Computed values

orthorhombic Ag3AsS4 in Pmn2_1 by a fit to the RPA's screening (on r2SCAN's bands) -> range-separation parameter μ 1.27 Å⁻¹
orthorhombic LaNd2Co in Pnma, (031) facet, slab: large by RPBE -> DFT (RPBE) adsorption energy for C* 1.18 eV, DFT (RPBE) adsorption energy for O* -2.78 eV, ΔE_C* − ΔE_O* (RPBE) 3.963 eV
tetragonal BiInO4 in I4_1md by HSE06 hybrid DFT -> theoretical bandgap 0.59 eV
α-LiGaO2 by r2SCAN meta-GGA -> theoretical Eg^dir 5.08 eV; vs observed: LiGaO2 (Pna21): optical gap 5.6 eV (at an unstated temperature, on a sample made by ion exchange)
monoclinic CaNi7Ge12O32 in Cm by r2SCAN+U -> shear modulus μ 67 GPa, E 177 GPa
trigonal Bi15Mg32TaO72 in P3 by r2SCAN meta-GGA -> average volume per atom 11.4 Å3/atom
monoclinic Al4TiO8 in C2/m, Mn substituting for Al by r2SCAN, against HSE06's band edges -> EC − ED 1.31 eV, acceptor energy level EA measured from the top of the valence band 3.43 eV, depth ΔE of the deepest defect level from the closer of Ec and Ev 1.31 eV
rhombohedral GaGeSe in R-3m by HSE06 hybrid DFT -> theoretical Eg^dir 1.02 eV, theoretical fundamental gap including spin–orbit effects 0.98 eV